compound; space group; system; observed; method; remark; result
niobium; Im3̄m, #229; (110) face, 7.0 Å thick layer; -; WC; -; density of states within about 0.2 eV of the Fermi level 1.372 states/eV per atom
ordered Mg₀.₅Zn₀.₅O; P3m1, #156; -; -; r²SCAN; -; "lattice constant a 3.261 Å; lattice constant c 5.135 Å"
1T-tantalum disulfide; -; -; TaS2 (Fmm2): volume 35.06 Å³/atom (diffraction); r²SCAN+D3(BJ); -; volume 19.3 Å³ per atom
tantalum nitride; -; (112̄0)-oriented film, thickness ~10 Å, Nb replacing the outermost Ta atoms; -; PBE; -; work function 4.02 eV
CrB-type nickel monoboride; -; neutral N interstitial defect (Nᵢ), supercell of 24 atoms, under boron-rich conditions; -; LDA; doubtful: it includes the strain energy of another functional's geometry; formation energy 3.37 eV
ordered Mg₀.₄Hg₀.₂Zn₀.₄Te; Cm, #8; Li substituting for Mg (Li(Mg)) (site 2 of 2), 1/6 substitution; -; PBE; -; "lattice constant a 7.812 Å; lattice constant b 4.515 Å; lattice constant c 18.67 Å; mean distance from the doped site to its 4 nearest neighbours 2.711 Å; change in volume per atom -1.089 %"
CoIr₂; P3̄m1, #164; (0001) face, 6.4 Å thick layer; -; RPBE; -; work function 5.28 eV
LiSi₂N₃; Cmc2₁, #36; -; -; r²SCAN; doubtful: it includes the strain energy of another functional's geometry; formation energy -1.37 eV per atom
alpha-quartz germanium dioxide; P3₂21, #154; (0001) face, 5.8 Å thick layer; -; RPBE; -; electron affinity 6.16 eV
Sc4YN5; C2/m; (100) surface, 4.7 Å film; -; r²SCAN; -; work function 3.71 eV
TiSiC2; R3m; In substituting for Si, 1 in 7; -; LDA; doubtful; "net spin moment of the cell 0.000 μB; largest spin moment on one atom 0.000 μB"
CsAg₂In₂As₃; P4̄m2, #115; biaxially strained by -0.75% in the (001) plane; -; PBEsol; -; "lattice constant a 4.381 Å; lattice constant c 10.77 Å"
wurtzite cadmium sulfide; P6₃mc, #186; Au substituting for Cd (Au(Cd)), 1/18 substitution; -; PBEsol; doubtful; "net spin moment of the cell 0.249 μB; largest spin moment on one atom 0.057 μB"
GaAlNP; R3m, #160; (112̄0) face, 5.1 Å thick layer; -; PBEsol; -; density of states within about 0.2 eV of the Fermi level 0.340 states/eV per atom
ordered ZnS₀.₅Se₀.₅; R3m, #160; (112̄0) face, 5.9 Å thick layer; -; LDA; -; electron affinity 3.64 eV
omega-titanium; -; (101̄0) face, 5.1 Å thick layer; Ti (P63/mmc): mean surface energy 1.7 J/m²; r²SCAN; -; surface energy 2.37 J/m²
ordered HfSi₀.₅Ge₀.₅O₄; P4̄m2, #115; -; -; PBE; -; "density 3.310 g/cm³; mean distance to the nearest neighbour 1.731 Å; mean distance from Si to its 4 nearest neighbours 1.637 Å"
ZrSnS₄; Imma, #74; (110) face, 7.6 Å thick layer; -; LDA; -; "mean distance to the nearest neighbour 2.433 Å; distance between the film's outermost nuclei 5.910 Å; shortest distance between two atoms 2.392 Å"
TiMoSi₂; -; (100)-oriented film, around 8 Å in thickness, indices relative to the ordered structure's axes, outermost Ti exchanged for Zr; -; rev-vdW-DF2; -; work function 4.09 eV
ScTaPt₂Ga₂; Pmc2₁, #26; neutral vacancy on the Pt sublattice (V(Pt)) (4-fold site), 24-atom cell, chemical potentials of the pure elements; -; PET-OMAD-S (machine-learned potential); -; formation energy 2.18 eV
HfSn3O8; P2/m; -; -; WC; -; "theoretical widest gap near the Fermi level 1.308 eV; theoretical gap between filled and empty levels 1.308 eV"
Ta2Nb3N5; P-6m2; -; -; r²SCAN; -; "lattice constant a 2.946 Å; lattice constant c 14.40 Å"
IrCoCdSi; P4mm, #99; -; -; PBEsol; -; "lattice constant a 2.835 Å; lattice constant c 6.723 Å; density 12.04 g/cm³; mean distance to the nearest neighbour 2.489 Å; shortest distance between two atoms 2.358 Å"
Re3MoO12; P4/mmm; neutral Re interstitial, 32-atom cell; -; LDA; doubtful; density of states within about 0.4 eV of the Fermi level 0.248 states/eV per atom